CaGaGeH (space group P3m1, #156), (11-20) surface, 10.4 Å thick by HSE06@PBE => theoretical E_g^dir 1.108 eV
Fe₂CoNi₂ (space group I4/mmm, #139), (110) surface, 5.2 Å thick by DFT (PBEsol) => magnetic moment per atom 1.73 μB/atom
Ta₂Nb₃TiC₆ (space group Pm, #6) by r2SCAN+rVV10 => electronic density of states near the Fermi level (within about 0.4 eV) 0.325 states/eV per atom
KBa4Sb3O (space group Fmmm), Y substituting for Ba, 1 in 16 by DFT (PBE) => lattice parameter along the a axis 12.70 Å, cell parameter along the b axis 12.56 Å, unit cell dimension c 16.42 Å, mean dopant–nearest-neighbour distance 2.087 Å, lattice volume change on a per-atom basis -1.952 %
Si₃As₃N (space group P6₃/m, #176), (0001) surface, 9.6 Å thick by PBE+D3 => electron affinity χ 4.09 eV
TiNbGe₂ (space group Cmmm, #65), (010) surface, 4.7 Å thick by DFT (PBE) => electronic density of states near the Fermi level (within about 0.2 eV) 0.675 states/eV per atom
NaAgSe (space group P4/nmm), neutral Ag-on-Na antisite, 24-atom cell, from the pure elements by r2SCAN meta-GGA => defect formation energy 1.73 eV
K4Sb3 (space group Cmcm) by DFT (PBE) => electronic density of states near the Fermi level (within about 0.4 eV) 0.338 states/eV per atom
SiGeN₂O (space group P2₁, #4) by DFT (PBEsol) (remark: doubtful: it includes the strain energy of another functional's geometry) => ΔE_f -1.17 eV/atom
Zr₂SiGe (space group P2₁/m, #11), (010) surface, 7.7 Å thick by DFT (PBE) => electronic density of states near the Fermi level (within about 0.2 eV) 0.517 states/eV per atom
In3PAsSb (space group P3m1) by SevenNet-0 (machine-learned potential) => lowest Γ-point phonon frequency excluding acoustic modes (imaginary reported as negative) 33.61 cm^-1
Mg₂SSe (space group R3m, #160), Cl_Se defect (site 1 of 2), sublattice concentration 1/8 by r2SCAN meta-GGA => lattice parameter along the a axis 4.113 Å, unit cell dimension c 40.32 Å, average distance from the impurity site to the 4 nearest atoms 2.637 Å, lattice volume change on a per-atom basis 0.699 %
Ba₂NbSnO₆ (space group P4/mmm, #123), V_Ba× defect, cell size N_atoms = 30 by DFT (PBE) (remark: doubtful) => electronic density of states near the Fermi level (within about 0.4 eV) 0.048 states/eV per atom
BeF₂ (space group P6₂22, #180) by DFT (PBEsol) => ΔE_f -3.26 eV/atom; vs experimental value: BeF2 (phase not stated): formation enthalpy -1027 kJ/mol (298 K)
NbMo₃S₈ (space group Pmm2, #25), V_S× defect (site 2 of 4), relative to the pure elements, supercell of 24 atoms by PBE+D3(BJ) => defect formation energy 3.45 eV
PbTiO₃ (space group Amm2, #38) by SevenNet-0 (machine-learned potential) => cell volume per atom 13.0 Å³/atom; vs experimental value: PbTiO3 (P4mm): volume 12.62 Å³/atom (298 K, diffraction)